DFT results

formula  symmetry  system  experiment  theory  remark  result
Cs2Li4BiSb  Pmm2  -  -  r²SCAN+D4  doubtful  hole mass (harmonic mean over directions) 0.342 m_e
Sc2TlO4F  C2/m  -  -  mTASK  doubtful  hole mass (harmonic mean over directions) 1.263 m_e
Sr2SnO2SeS  Cm  -  -  r²SCAN+D3(BJ)-ATM  -  hole mass (harmonic mean over directions) 1.062 m_e
Li4BaSb2  R-3m  -  -  PBEsol  -  hole mass (harmonic mean over directions) 0.319 m_e; shear modulus (Hill average) 24.30 GPa; Young's modulus (Hill average) 57.82 GPa; elastic constant C11 73.43 GPa; elastic constant C12 13.05 GPa
MgPbF6  Fm-3m  -  -  r2SCAN  doubtful  hole mass (harmonic mean over directions) 2.987 m_e
RbRhS2  R-3m  -  -  BLYP  -  hole mass (harmonic mean over directions) 1.162 m_e
HfSiC2  Pmc21  -  -  BLYP  -  hole mass (harmonic mean over directions) 0.540 m_e
Rb2CP2  C2/m  -  -  r2SCAN  doubtful  hole mass (harmonic mean over directions) 1.758 m_e
Cs2AgBiBr6  Fm-3m  at 4 GPa  Cs2AgBiBr6 (Fm-3m) at ambient pressure: Young's modulus 22.6 GPa, C11 44.52 GPa (single crystal, inelastic X-ray scattering), C12 17.63 GPa (single crystal, inelastic X-ray scattering)  PBEsol  -  hole mass (harmonic mean over directions) 0.282 m_e; shear modulus (Hill average) 14.54 GPa; Young's modulus (Hill average) 39.54 GPa; elastic constant C11 86.87 GPa; elastic constant C12 26.99 GPa
NaLi2WO3F3  R3  -  -  r2SCAN  -  hole mass (harmonic mean over directions) 4.060 m_e; highest zone-centre vibration of the computed cell 938.1 cm⁻¹; energy of mixing from Na3WO3F3 and Li3WO3F3 in the R3 structure -1.897 meV/atom
RaPbTeO6  P312  -  -  mTASK  doubtful  hole mass (harmonic mean over directions) 2.736 m_e
Ba4BiCl5  Immm  -  -  PBEsol  doubtful  hole mass (harmonic mean over directions) 0.464 m_e
Ruddlesden–Popper Ba3Hf2S7  I4/mmm  -  -  optB88-vdW  -  hole mass (harmonic mean over directions) 0.786 m_e
CaMgSe2  R3m  -  -  TASK  -  hole mass (harmonic mean over directions) 0.541 m_e
Na3LiH4S4  P1  -  -  EV93  doubtful  hole mass (harmonic mean over directions) 1.903 m_e
Na2LaBiSe2S2  P2/m  -  -  LDA (VWN)  -  hole mass (harmonic mean over directions) 0.504 m_e
CaPb4S5  I4/m  -  -  PBEsol  -  hole mass (harmonic mean over directions) 0.338 m_e; shear modulus (Hill average) 32.53 GPa; Young's modulus (Hill average) 82.65 GPa; elastic constant C11 128.3 GPa; elastic constant C12 32.59 GPa; elastic constant C13 17.73 GPa
MnCr2S4  P-1  -  MnCr2S4 (Fd-3m): ordered moment 4.7 μB (powder, for Mn, 4.2 K, neutron diffraction)  HSE06  doubtful  hole mass (harmonic mean over directions) 0.780 m_e; largest spin moment on one atom 4.497 μB
MgHgSi2As4  I-4  -  -  PBEsol  -  hole mass (harmonic mean over directions) 0.171 m_e; shear modulus (Hill average) 29.40 GPa; Young's modulus (Hill average) 76.67 GPa; elastic constant C11 96.44 GPa; elastic constant C12 50.88 GPa
ZrPt2S3Se3  Cm  -  -  r²SCAN+D3(BJ)  -  hole mass (harmonic mean over directions) 0.397 m_e
Mo3S5Se  P3m1  -  -  GFN1-xTB (tight binding)  doubtful: it relaxed to a cell whose proportions differ from the given one's by over 8%  hole mass (harmonic mean over directions) 1.036 m_e; shear modulus (Hill average) 26.25 GPa; Young's modulus (Hill average) 67.26 GPa; elastic constant C11 146.9 GPa; elastic constant C12 40.96 GPa
Cs3RbTe4  Pm  -  -  PBEsol  -  hole mass (harmonic mean over directions) 0.576 m_e; shear modulus (Hill average) 8.63 GPa; Young's modulus (Hill average) 21.45 GPa; highest zone-centre vibration of the computed cell 167.7 cm⁻¹; energy of mixing from CsTe and RbTe in the Pbam structure 3.595 meV/atom; Poisson's ratio (Hill average) 0.242
LiSr2AgO4  P4/mmm  -  -  r2SCAN  doubtful: two programs disagree under PBEsol  hole mass (harmonic mean over directions) 1.016 m_e
NaKAuP  Ama2  -  -  BEEF-vdW  -  hole mass (harmonic mean over directions) 0.773 m_e
Sr6Sb2AsBr3  C2/m  -  -  r²SCAN+D3(BJ)  -  hole mass (harmonic mean over directions) 0.667 m_e
Sr2C3  Pnnm  -  -  r2SCAN  -  hole mass (harmonic mean over directions) 1.488 m_e
In2Br4ICl  Cm  -  -  r²SCAN+D3(BJ)  doubtful  hole mass (harmonic mean over directions) 2.324 m_e
Na2TlInI4  P2/m  -  -  r²SCAN+rVV10  -  hole mass (harmonic mean over directions) 0.682 m_e
K3RbPd2H4  Amm2  -  -  rev-vdW-DF2  -  hole mass (harmonic mean over directions) 1.278 m_e
ordered Mg0.2Zn0.8Te  I-4m2  -  -  PBEsol  -  hole mass (harmonic mean over directions) 0.226 m_e; shear modulus (Hill average) 20.27 GPa; Young's modulus (Hill average) 53.15 GPa; elastic constant C11 80.48 GPa; elastic constant C12 22.30 GPa
PbAg2Se2  I4/mmm  -  -  MS0  doubtful  hole mass (harmonic mean over directions) 0.236 m_e
Y3Sc2GaN6  C2/m  -  -  PBEsol  -  hole mass (harmonic mean over directions) 0.422 m_e; shear modulus (Hill average) 107.8 GPa; Young's modulus (Hill average) 270.1 GPa; Poisson's ratio (Hill average) 0.252; longitudinal speed of sound in a polycrystal 7.612 km/s